Benchmark for YbRu3B2 (P6/mmm)

Volume. Calculations give 12.82 Å³/atom with GGA-PBEsol, 12.93 Å³/atom with TPSS, 13.05 Å³/atom with r2SCAN-L, 13.07 Å³/atom with PET-OMat-S (machine-learned potential) and 12.87 Å³/atom with r²SCAN. Measurements give 12.89 Å³/atom (diffraction).